First-principles data

With HSEsol+SOC, we obtain for AsBeGeP (Cc) an incompressibility of 89 GPa. With DFT-r2SCAN, we obtain for Al₄GaTi₅ (P4/mmm) a formation energy from the elements of -0.5 eV per atom. With WC, we obtain for At₃MgNa (P6₃/mmc) (under 3 GPa) a calculated smallest valence-to-conduction band gap at the same k-point of 1.208 eV. With HSEsol, we obtain for BiGa₂S₄Sb (P2) a density of states within about 0.4 eV of the Fermi energy of 0.098 states/eV per atom and a highest Γ-point phonon frequency of the simulation cell of 365.4 cm⁻¹. With DFT-r2SCAN, we obtain for Hf2ScN (P63/mmc) a lowest zone-center optical phonon frequency (negative if imaginary) of 40.65 cm⁻¹. With DFT-r2SCAN, we obtain for Co₂MgTa (P4/mmm) a V/N of 14 Å3/atom. With SCAN, we obtain for MgRuIn (Pmmm) a formation energy from the elements of -0.1 eV per atom. With DFT-PBEsol, we obtain for AlCuRu₂ (P4/mmm) a density of states within about 0.2 eV of the Fermi energy of 0.809 states/eV per atom, a shear modulus (VRH average) of 110.2 GPa, a modulus of elasticity (Hill average) of 285.6 GPa, an elastic constant C11 of 433.0 GPa, an elastic constant C12 of 73.43 GPa and an elastic constant C13 of 197.2 GPa. With DFT-HSE06, we obtain for LaO₆TaTi (P3̄1c) a calculated smallest valence-to-conduction band gap at the same k-point of 5.282 eV. Measurements on Co2FeSi (Fm-3m) find an ordered moment of 2.6 μB (L2_1 full Heusler, for Fe, 300 K, XMCD at L2). With r2SCAN+SOC, we obtain for Heusler Co₂FeSi a density of states within about 0.2 eV of the Fermi energy of 0.206 states/eV per atom, a largest local magnetic moment (spin contribution) of 3.092 Bohr magnetons and a maximum magnitude of the site-projected orbital moment of 0.038 Bohr magnetons. With DFT-HSE06, we obtain for Co2RuSi2 (I4/mmm) an elastic constant C33 of 344.4 GPa, an elastic constant C44 of 32.86 GPa, a Voigt-Reuss-Hill Poisson ratio ν_VRH of 0.404, a longitudinal wave velocity of the polycrystalline aggregate of 6.176 km/s, a polycrystalline transverse sound velocity of 2.485 km/s and a Debye temperature from elastic constants of 367.1 K. Calculations on In₆NPSb₄ (Pmm2) with PET-OMat-S (machine-learned potential) yield a V/N of 31 Å3/atom. With DFT-r2SCAN, we obtain for Ge₉Si₂Sn (P3m1) (remark: metallic, and in good metals electrons carry most of the heat; the lattice part leaves out scattering by electrons, so may be too high) a lowest zone-center optical phonon frequency (negative if imaginary) of 37.94 cm⁻¹, a mean κ_lat (T = 300 K) of 31.23 W/mK, an in-plane (⊥ c) lattice thermal conductivity at 300 K of 37.86 W/mK and a Tr(κL)/3 at 300 K with zero isotopic mass variance of 35.57 W/mK. Calculations on Ge₃Si₂Sn (I4̄m2) with DFT-PBEsol yield a V/N of 23 Å3/atom. Calculations on O₉SnSr₃Ti₂ (P3̄m1) with DFT-HSE06 yield a calculated smallest valence-to-conduction band gap at the same k-point of 4.264 eV. Calculations on BrI₂Li₂Na (I4/mmm) (under 3 GPa) with r2SCAN+D3(BJ) yield a static dielectric constant of 9. Calculations on layered lithium niobite (uniaxially strained by -1% along [112̄0]) with DFT-PBEsol (remark: without LO-TO splitting) yield a highest phonon wavenumber at q = 0 (without LO–TO splitting) of 709 cm⁻¹. With DFT-PBEsol, we obtain for LiPd₂Sn (Fm3̄m) (at the lattice parameters of ZrPd₂Sn) (remark: without LO-TO splitting) a highest phonon wavenumber at q = 0 (without LO–TO splitting) of 285 cm⁻¹. With DFT-PBEsol, we obtain for Mg₂O₅Zn₃ (I4̄m2) (remark: without LO-TO splitting) a highest phonon wavenumber at q = 0 (without LO–TO splitting) of 610 cm⁻¹. With DFT-HSE06, we obtain for GaO₃Sc (R32) (remark: doubtful: it includes the strain energy of another functional's geometry) a formation energy from the elements of -2.8 eV per atom. Calculations on PtRu (P3̄m1) with DFT-r2SCAN yield a basal-plane resistivity scaling figure of merit (ρ0λ) of 4.285 10⁻¹⁶ Ω m² and a ρλ figure of merit for c-axis transport of 8.739 10⁻¹⁶ Ω m². With rMS-RPBEl, we obtain for Sc₃SeTe₂ (Immm) a V/N of 24 Å3/atom. Calculations on NO2 (Im-3) with HSE06+D3 yield a calculated smallest valence-to-conduction band gap at the same k-point of 4.606 eV. With DFT-r2SCAN, we obtain for Ag₆Al (C2/m) a formation energy from the elements of 0.0 eV per atom. With DFT-HSE06, we obtain for AlLuNi₄ (F4̄3m) a lowest zone-center optical phonon frequency (negative if imaginary) of 96.56 cm⁻¹. Calculations on Al₂MoW (Fm3̄m) with PET-MAD-S 1.6 (machine-learned potential) yield a lowest zone-center optical phonon frequency (negative if imaginary) of -82.01 cm⁻¹. Calculations on Ga2Al3P5 (R3m) (at 2 GPa) with DFT-HSE06 yield a calculated smallest valence-to-conduction band gap at the same k-point of 2.989 eV. Calculations on InTi₄ (Immm) with DFT-r2SCAN yield a V/N of 18 Å3/atom. With DFT-HSE06, we obtain for S₁₂Sc₆Te (R3̄) (remark: doubtful) a calculated smallest valence-to-conduction band gap at the same k-point of 0.639 eV. With DFT-HSE06, we obtain for HfN₂Ti₂Zr (Pm) a density of states within about 0.2 eV of the Fermi energy of 0.343 states/eV per atom. With DFT-r2SCAN, we obtain for CrNi₃P₃Pd₂ (Amm2) a mass density of 8.099 g/cm3, an average nearest-neighbor distance ⟨dNN⟩ of 2.293 angstrom, a length of lattice vector a of 3.575 angstrom, a lattice parameter b of 10.15 angstrom, a unit-cell parameter c of 6.031 angstrom and a Pd–neighbour distance averaged over the 11 closest atoms of 2.643 angstrom. With DFT-PBEsol, we obtain for CuSn₄ (Ccce) (uniaxially strained by -1% along [010]) a maximum distance from Cu to its first-shell neighbors of 2.770 angstrom and a ⟨ε⊥⟩ of 0.264 %.